We ran revPBE on Bi2ZnB2O7 in Pba2 (remark: of the electrons alone, at long wavelengths) and found that its optical index n is 2.13 and its refractive index anisotropy (Δn) is 0.0867. When antifluorite Na2Se in Fm-3m is calculated with HSE, the mean atomic volume is 26.3 Å³ per atom. When it is measured, the volume is 26.31 Å³/atom (diffraction). When CsOs2O6 in Fd-3m is calculated with revPBE, the μ_spin(Os) is 0.00 μ_B. When tetragonal TbPO4 is calculated with PBE+D3, the c33 is 356 GPa, the c44 is 70.5 GPa and the c66 is 15.4 GPa. We ran PBE+D3 on chalcopyrite-type ZnSnP2 and found that its aggregate shear modulus is 40.0 GPa, its isotropic Young's modulus is 101 GPa, its Poisson coefficient ν in the isotropic approximation is 0.265, its c11 is 106 GPa, its c12 is 54.5 GPa and its c13 is 54.5 GPa. We ran G0W0 from PBE on Ba2SmInSe5 in Cmc21 (on the r2SCAN+rVV10 structure) (remark: 4f levels left out) and found that its calculated bandgap energy is 2.17 eV. When pyrite-type NiS2 in Pa-3 is calculated with PBE0 (remark: in its own antiferromagnetic order), the magnetic moment per atom is 0.00 Bohr magnetons per atom. We ran r2SCAN+rVV10 on BaPd(IO3)4 in P1 and found that its calculated bandgap energy is 2.34 eV. In the lab, BaPd(IO3)4 (P1) shows a band gap of 1.97 eV (UV-vis diffuse reflectance). When CeIn3 in Pm-3m is calculated with SCAN, the unit-cell parameter a is 4.676 Å. In experiments on it, a = 4.689 Å. When AuTeI in P21/c is calculated with r2SCAN+D4, the ΔEf is -0.14 eV per atom. We ran HSEsol on EuF3 in Pnma and found that its mean atomic volume is 12.4 Å³ per atom. Measurements on it find a volume of 12.74 Å³/atom (diffraction). When MnWO4 in P2/c (structure from r2SCAN with a Hubbard U correction) is calculated with G0W0 from HSE06 with spin-orbit coupling, the calculated bandgap energy is 3.95 eV. When Ag6Mo10O33 in P-1 is calculated with HSE06+D3, the unit-cell parameter a is 7.487 Å, the unit-cell edge length b is 8.209 Å, the cell parameter along the c axis is 11.249 Å, the unit-cell parameter α is 82.63 °, the beta is 77.42 ° and the lattice angle γ is 73.71 °. We ran BEEF-vdW on 211 MAX phase Ta2AlC and found that its unit-cell parameter a is 3.091 Å and its cell parameter along the c axis is 13.958 Å. In the lab, Ta2AlC (P63/mmc) shows a = 3.07, c = 13.8 Å (MAX phase). We ran DFT-LDA on LaPdBi in F-43m and found that its bulk modulus B is 87 GPa. We ran HSEsol on Ca4LaO(BO3)3 in Cm and found that its calculated bandgap energy is 5.99 eV. We ran HSE06+D3 on olivine-type BeAl2O4 and found that its mean atomic volume is 7.9 Å³ per atom. When it is measured, the volume is 8.14 Å³/atom (diffraction). When tausonite (SrTiO3) is calculated with r2SCANh, the NAC-corrected ω_max at Γ is 787 cm-1. When LaPO4 in P21/c is calculated with optB88-vdW, the bulk modulus B is 114 GPa. Measurements on it find a bulk modulus of 117 GPa (polycrystal). We ran optB88-vdW on Th3P4-type Nd3Te4 and found that its mean atomic volume is 31.1 Å³ per atom. When it is measured, the volume is 29.95 Å³/atom (diffraction). When BaHgSe2 in Pmc21 is calculated with vdW-DF3-opt2, the mean atomic volume is 30.9 Å³ per atom. Experimentally, it has a volume of 30.76 Å³/atom (153 K, diffraction). When SrFe12O19 in P63/mmc is calculated with PBE+D3 (remark: D3 may have made this false), the μ_spin(Fe) is 3.54 μ_B and the μ_spin(O) is 0.38 μ_B. When skutterudite IrAs3 is calculated with GGA-PBE, the unit-cell parameter a is 8.584 Å. Measurements on it find a = 8.467 Å. When cubic Cs2AgSbCl6 (geometry optimized at the r²SCAN+rVV10 level) is calculated with DD-RSH-CAM with spin-orbit coupling, the calculated minimum vertical gap between the valence and conduction bands is 4.23 eV. We ran r2SCAN+rVV10 on defect chalcopyrite CdIn2Te4 in I-4 and found that its unit-cell parameter a is 6.292 Å and its cell parameter along the c axis is 12.475 Å. As measured, it has a = 6.205, c = 12.41 Å (defect chalcopyrite, 298 K). When kesterite Cu2ZnGeSe4 is calculated with SCAN, the calculated minimum vertical gap between the valence and conduction bands is 0.15 eV. In the lab, it shows a band gap of 1.38 eV (powder, diffuse reflectance). We ran HSE on bunsenite (NiO) (r2SCAN-D4 optimized structure) (remark: on the structure from r²SCAN+D4) and found that its ε_inf is 5.12. Experimentally, NiO (Fm-3m) has an electronic permittivity of 5.4. When Heusler Pd2MnSn is calculated with revPBE, the ΔEf is -0.41 eV per atom. We ran GGA-PBE on InVO4-III and found that its c33 is 132 GPa, its c44 is 42.8 GPa and its c66 is 34.0 GPa. We ran optB86b-vdW on Th3P4-type Hf3N4 and found that its ΔEf is -1.79 eV per atom. We ran HSEsol on Ba3NiTa2O9 in P-3m1 and found that its ΔEf is -3.02 eV per atom. When RbCu2VS4 in Ama2 is calculated with revPBE, the unit-cell parameter a is 7.706 Å, the unit-cell edge length b is 19.323 Å and the cell parameter along the c axis is 5.496 Å. When it is measured, a = 7.382, b = 18.187, c = 5.413 Å (293 K, diffraction, on the paper's own axes).